First-principles data

crystal; space group; case; theory; remark; result; lab value
SnGeSi6C8; Cm, No. 8; -; PBE+rVV10L; -; directionally averaged hole effective mass (harmonic mean) 0.544 mₑ; -
hexagonal Gd2O2S; P-3m1; -; SevenNet-l3i5 (machine-learned potential); -; mean atomic volume 17.4 Å³ per atom; volume = 17.12 Å³/atom (diffraction)
HfTiIr2Si4; Pm; Zn substituting for Si (site 4 of 4), under +2% of biaxial strain in the (001) plane (on the ordered crystal's own axes), 25% Zn; AM05; -; D(E) averaged from about 0.4 eV below to about 0.4 eV above EF 0.415 states/eV per atom; -
SiC (10-10) surface; P63/mmc, No. 194; 9.9 Å film; WC; -; D(E) averaged from about 0.2 eV below to about 0.2 eV above EF 0.413 states/eV per atom; -
AuCo3; Pm-3m, No. 221; neutral gold-on-cobalt antisite, 32-atom cell; GGA-PBEsol; -; "D(E) averaged from about 0.4 eV below to about 0.4 eV above EF 1.072 states/eV per atom; DOS spin polarization near EF -74.89 %; total magnetic moment per cell 40.31 μ_B; maximum atom-resolved spin moment 1.810 μ_B"; -
Mo3Se2S4; P1, No. 1; -; HSE06@PBE; -; calculated VBM–CBM gap 1.22 eV; -
Hf4SnZrO12; I222, No. 23; -; GGA-PBEsol; doubtful; directionally averaged hole effective mass (harmonic mean) 2.286 mₑ; -
TiMoN2; P-3m1; -; PET-OMAD-S (machine-learned potential); -; E_f -1.16 eV atom⁻¹; -
Ni3TeO6; R3, No. 146; -; GGA-PBE; -; "unit cell dimension a 5.143 angstrom; lattice parameter c 13.96 angstrom"; a = 5.11, c = 13.74 Å (trigonal (rhombohedral lattice), corundum-related, 300 K, hexagonal setting, X-ray diffraction)
ZnCd2MgS4; Pm, No. 6; -; GGA-PBEsol; -; "G_Hill 19.99 GPa; Young's modulus (Voigt–Reuss–Hill average) 54.24 GPa; Poisson's ratio (Voigt–Reuss–Hill average) 0.357"; -
Al2PAs (11-20) surface; R3m, No. 160; 6.0 Å film; HSE03; -; conduction band minimum below the vacuum level 4.98 eV; -
In2Sc3N5 (100) surface; C2/m, No. 12; 18.4 Å film; r²SCAN; -; surface formation energy 2.61 J/m²; -
α-WB (110) surface; I41/amd, No. 141; 4.4 Å film; rev-vdW-DF2; -; E_vac − EF 5.03 eV; -
WMo3SeTe7; Pm; -; PBE+D3(BJ); -; "unit cell dimension a 6.234 angstrom; b-axis lattice constant 3.440 angstrom; lattice parameter c 13.24 angstrom; D_calc 8.450 g/cm³; average nearest-neighbor distance ⟨dNN⟩ 2.702 angstrom; β (conventional cell) 92.66 degrees"; -
GaInAsSb; R3m, No. 160; cadmium-on-gallium substitution, 1 in 7; r2SCAN+rVV10; -; D(E) averaged from about 0.4 eV below to about 0.4 eV above EF 0.124 states/eV per atom; -
Ta2ZrC3 (10-10) surface; P-3m1, No. 164; 11.0 Å film; GGA-PBEsol; -; E_vac − EF 4.45 eV; -